Computed values

Q: What does a learned potential, on a structure that the potential relaxed and DFT didn't give for Ni3Sb in Pm-3m, cubic?
A: The MLIP-relaxed volume (no DFT relaxation) is 12.57 Å³/atom, the formation energy from a machine-learning potential on its own relaxed structure without DFT relaxation is -0.225 eV atom⁻¹ and the energy relative to competing phases from a machine-learning potential, on a geometry optimized with the potential but not with DFT is 12 meV atom⁻¹.
Measurements on Ni3Sb (Pmmn) find a volume of 13.02 Å³/atom (diffraction). Measurements on Ni3Sb (δ, Pmmn) find a formation enthalpy of -75.3 kJ/mol.

Q: What does r2SCAN meta-GGA give for Mo2N3 in P63/mcm, hexagonal?
A: The net spin moment is 0.0 Bohr magnetons per atom.

Task: estimate the HSE06 hybrid DFT result for Y2BeO4 in Pnma, orthorhombic.
Answer: theoretical lowest direct bandgap 5.76 eV and theoretical band-gap energy (incl. SOC) 5.76 eV

Q: What does r²SCAN+U (on a learned potential's structures, which DFT didn't relax again where its forces were small, with any size correction from that potential's own relaxations) give for MgTi3O6 in R-3, rhombohedral (remark: here with no correction for the supercell's size)?
A: The E_m (O vacancy, 3D) is 1.43 eV.

Q: What does r²SCAN+rVV10 give for the (130) face of Sn2GeO6 in Pbcn, orthorhombic?
A: The specific surface energy is 1.6 J/m^2.

Q: What does RPBE against the same mixture relaxed again give for CoMn3MoN5 in P63mc (compare: mixture)?
A: The RPBE energy relative to the mixture of competing phases is 80 meV atom⁻¹.

Task: estimate the GGA-PBEsol result for Ti7O3 in P63, hexagonal.
Answer: calculated density 5.13 g cm⁻³, energy relative to the most stable decomposition products 8 meV atom⁻¹ and electronic density of states at the Fermi level N(E_F) 0.61 per eV per atom

Task: estimate the r2SCAN meta-GGA result for MgBe2P2 in P-3m1.
Answer: incompressibility 94 GPa

Task: estimate the r2SCAN meta-GGA result for the (120) surface of LaCo2Al3 in Cmcm.
Answer: specific surface energy 1.6 J/m^2

Task: estimate the r2SCAN meta-GGA result for Sr4As2Se in I-42d, tetragonal.
Answer: net spin moment 0.0 Bohr magnetons per atom

Q: What does r²SCAN+rVV10 give for the (001) face of Zn2ScTe4 in C2/m, monoclinic?
A: The specific surface energy is 0.3 J/m^2.

Task: estimate the r²SCAN+rVV10 result for Ba4Te3 in Pm-3m, cubic.
Answer: calculated density 4.59 g cm⁻³, energy relative to the most stable decomposition products 66 meV atom⁻¹, crystal binding energy relative to isolated atoms 4.09 eV atom⁻¹ and electronic density of states at the Fermi level N(E_F) 0.48 per eV per atom

Q: What does r2SCAN meta-GGA give for Mg4Ti15ReN20 in P4/m?
A: The modulus of rigidity is 196 GPa and the tensile modulus is 475 GPa.

Q: What does r²SCAN+rVV10 give for AlSi2O5F in P-1, triclinic?
A: The net spin moment is 0.0 Bohr magnetons per atom.

Task: estimate the r²SCAN+rVV10 result for SrCu2SiSe4 in P3121, trigonal.
Answer: volume per atom 23 Å³/atom

Q: What does r2SCAN meta-GGA give for KMnS2 in P-1?
A: The net spin moment is 0.0 Bohr magnetons per atom.

Task: estimate the r²SCAN+U result for manganese uranate (MnUO4) in Imma, orthorhombic.
Answer: largest site-resolved magnetic moment 4.12 μ_B, saturation magnetisation μ_0M_s 0.74 T and energy by which FM order is favored over the best competing order 6 meV per magnetic atom

Q: What does r2SCAN meta-GGA give for the (10-10) surface of ThGe in P63/mmc?
A: The specific surface energy is 1.2 J/m^2.

Q: What does r²SCAN+U give for YCu3Ti4O12 in Im-3, cubic (remark: the magnetic order is undecided)?
A: The net spin moment is 0.1 Bohr magnetons per atom.

Task: estimate the r2SCAN meta-GGA result for the (110) face of Ti4Ge3 in I-43d, cubic.
Answer: specific surface energy 2.0 J/m^2

Q: What does learned potential, on a structure that it relaxed and DFT didn't give for the (10-10) face of alpha-manganese arsenide in P63/mmc, hexagonal (slab: large)?
A: The MLIP adsorption energy of O (MLIP-relaxed structure, no DFT relaxation) is 0.46 eV.

Q: What does r2SCAN meta-GGA give for Hf3CTe in Cmcm, orthorhombic?
A: The average surface energy γ_avg of the Wulff particle is 1.24 J/m^2, the percentage of total facet area from the dominant form in the equilibrium morphology is 31 %, the equilibrium crystal shape (ECS) flatness is 1.64, the crystal elongation from the Wulff construction is 1.26, the equilibrium morphology sphericity is 0.86 and the E_f of a 5 nm nanoparticle is -0.568 eV atom⁻¹.

Q: What does r2SCAN meta-GGA give for the (100) surface of MnGa3 in P42/mnm?
A: The workfunction is 4.2 eV.

Q: What does r²SCAN+rVV10 give for AuAlF8 in P21?
A: The incompressibility is 32 GPa.

Q: What does r2SCAN meta-GGA give for TiMnSi in P-62m, hexagonal?
A: The volume per atom is 14 Å³/atom.

Task: estimate the r²SCAN+rVV10 result for KTeO3 in Fm-3m, cubic.
Answer: calculated density 5.30 g cm⁻³, energy relative to the most stable decomposition products 71 meV atom⁻¹ and crystal binding energy relative to isolated atoms 3.81 eV atom⁻¹

Task: estimate the r2SCAN meta-GGA result for Fe12GeSi8Te3 in P4mm, tetragonal.
Answer: calculated density 6.34 g cm⁻³, energy relative to the most stable decomposition products 164 meV atom⁻¹, crystal binding energy relative to isolated atoms 4.39 eV atom⁻¹ and electronic density of states at the Fermi level N(E_F) 0.37 per eV per atom

Q: What does r2SCAN meta-GGA give for PbZr23Sn8O64 in P-42m?
A: The calculated density is 6.55 g cm⁻³, the energy relative to the most stable decomposition products is 52 meV atom⁻¹ and the crystal binding energy relative to isolated atoms is 6.67 eV atom⁻¹.

Q: What does r2SCAN meta-GGA give for Y9Hf10N20 in P-3m1, trigonal?
A: The formation enthalpy is -1.9 eV atom⁻¹.

Task: estimate the GGA-PBEsol result for the (001) surface of MgB2C2 in Cmce (remark: may be polar).
Answer: specific surface energy 1.5 J/m^2

Task: estimate the a learned potential, on slabs that it relaxed and DFT didn't result for Pb2HfO4 in P42/mbc, tetragonal.
Answer: mean surface energy γ of the equilibrium morphology (slabs relaxed by ML force field, not by DFT) 0.63 J/m^2, Wulff area fraction of the main facet family from slabs relaxed with a machine-learning potential but not with DFT 38 %, flatness of the Wulff polyhedron based on surface slabs relaxed only with a machine-learned force field 1, elongation of the Wulff construction from slabs optimized with a machine learning interatomic potential but not with DFT 2.21 and Wulff shape sphericity (MLIP-relaxed slabs, no DFT relaxation) 0.87

Task: estimate the r2SCAN meta-GGA result for CaIrGe in P4/nmm, tetragonal (elements: metals).
Answer: energy cost of the most favourable interchange of two atoms of different species 3.05 eV